derived from the RPA on the spins' coupling (on r²SCAN+U's orbitals) predicts that Ni2Mn3O8 (space group C2/m) has an absolute total-energy difference between ferromagnetic order and the most favorable alternative spin ordering in the random-phase approximation of 70 meV per magnetic atom.
DFT (r2SCAN) predicts that the (010) surface of Sc3Ni3Ga (space group Cmcm) (no spin) has a surface energy σ of 1.55 J/m^2.
r²SCAN+rVV10 gives the (10-1) surface of Tl3HoS3 (space group P21/m) a surface energy σ of 0.30 J/m^2.
diffusion Monte Carlo on cohesion (with LDA's fixed nodes) gives Ba6ZrO8 (space group Fm-3m) a DMC cohesive energy of 5.63 eV per atom.
In experiments on MnO2 (I4/m), the volume is 11.43 Å³/atom (diffraction). hybrid DFT (HSE06) predicts that MnO2 (space group I4/m) has a volume per atom of 11.1 Å³ per atom.
DFT (r2SCAN) predicts that SrSiO3 (space group P-1) has a high-frequency dielectric constant ε∞ (r2SCAN) of 2.73.
r²SCAN+U gives SrBiFeTiO6 (space group R3) a largest atom-resolved magnetic moment of 3.97 Bohr magnetons, a magnetisation μ0M of 0.00 T and a magnetic energy difference ΔE = E_other − EFM (lowest-energy other order) of -13 meV per magnetic atom.
rev-vdW-DF2 predicts that ZnRe2O8 (space group P-3m1) has a volume per atom of 16.3 Å³ per atom.
the RPA on formation and cohesion (on r²SCAN's orbitals) gives Ti2AlB6 (space group P6/mmm) a cohesive energy in the random-phase approximation of 5.79 eV per atom.
When BaSi2 (Pnma) is measured, the density is 3.68 g/cm³ (orthorhombic BaSi2 type). DFT (r2SCAN) predicts that orthorhombic BaSi2 has a theoretical density of 3.63 g/cm^3, a ΔE vs. competing phases of -30 meV/atom and a cohesive energy of 4.25 eV per atom.
DFT (r2SCAN) predicts that Mn5B3 (space group I4/mcm) has a formation energy of -0.31 eV per atom.
DFT (r2SCAN) gives ZrMnGe (space group Pnma) a volume per atom of 17.1 Å³ per atom.
DFT (r2SCAN) gives Sb3AsTe3 (space group R-3m) a volume per atom of 31.7 Å³ per atom.
In the lab, NaBi (P4/mmm) shows a formation enthalpy of -15.6 kcal/mol (298 K). r²SCAN+rVV10 predicts that CuAu-type NaBi has a formation energy of -0.40 eV per atom.
DFT (r2SCAN) predicts that a (041) slab of Sc2Ni2Sn (space group Cmmm) (non-spin-polarized) has an electron work function of 3.87 eV.
DFT (r2SCAN) predicts that a (110) slab of Li3Ni4SbO8 (space group C2/m) has a surface energy σ of 1.66 J/m^2.
r²SCAN+rVV10 predicts that LuAsP4 (space group P21/m) has an incompressibility of 74 GPa.
DFT (r2SCAN) predicts that stannite-type Cu2MgSnS4 has a high-frequency dielectric constant ε∞ (r2SCAN) of 7.20.
DFT (r2SCAN) gives Mn2FeGa3 (space group Cmce) a formation energy of -0.19 eV per atom.
r²SCAN+rVV10 predicts that Sc3AsTe3 (space group I4132) has a net magnetic moment μ of 0.00 Bohr magnetons per atom.
DFT (r2SCAN) gives a (010) slab of Sr3Fe2O7 (space group Cmcm) a surface energy σ of 0.64 J/m^2.
r²SCAN+U gives Ba2Ti3O8 (space group C2/c) a volume per atom of 15.1 Å³ per atom.
DFT (r2SCAN) predicts that La2Mn3Cu9As7 (space group P-6) has a largest atom-resolved magnetic moment of 4.04 Bohr magnetons, a magnetisation μ0M of 0.00 T and a magnetic energy difference ΔE = E_other − EFM (lowest-energy other order) of -107 meV per magnetic atom.
r²SCAN+DMFT at 600 K with a fixed double counting predicts that TiFeSi (space group P-62m) has a relative DMFT spectral weight of the magnetic ions at the poorer gap edge (taken as 0 for no gap or a gap set by a wide band) of 0.00 %.
the RPA on formation and cohesion (on r²SCAN's orbitals) gives Pd3Au2Bi (space group P-3m1) a cohesive energy in the random-phase approximation of 3.49 eV per atom and a formation energy E_f at the RPA level of -0.18 eV per atom.
DFT (r2SCAN) predicts that a (105) slab of ScTi4N5 (space group Immm) has a surface energy σ of 1.46 J/m^2.
a Pourbaix diagram (r²SCAN+U, with tabulated energies of ions and oxides) predicts that FeO (space group C2/c) (pH: 7) has a Pourbaix decomposition energy at pH 7 and 1.23 V of 0.62 eV per atom, a fraction of atoms, not counting oxygen and hydrogen, that pass into solution or the gas phase at pH 7 and a potential of 1.23 V of 0.00 % and a volume ratio of oxygen-containing solid products to the parent phase at pH 7 and 1.23 V of 1.2.
r²SCAN+rVV10 gives a (001) slab of CaAg2SnS4 (space group I-42m) (remark: may be polar) a surface energy σ of 0.94 J/m^2.
DFT-PBEsol gives Y2MnAl3 (space group R-3m) a shear elastic modulus of 61.6 GPa and a Young's modulus of 147 GPa.
r²SCAN+rVV10 gives Cs2(N3)Cl (space group P4/mbm) a formation energy of -0.95 eV per atom.
DFT (r2SCAN) predicts that Y4AsS3 (space group I4/mmm) has a net magnetic moment μ of 0.00 Bohr magnetons per atom.
r²SCAN+U gives orthorhombic V2O5 (space group Pmmn) a shear elastic modulus of 35 GPa and a Young's modulus of 88 GPa.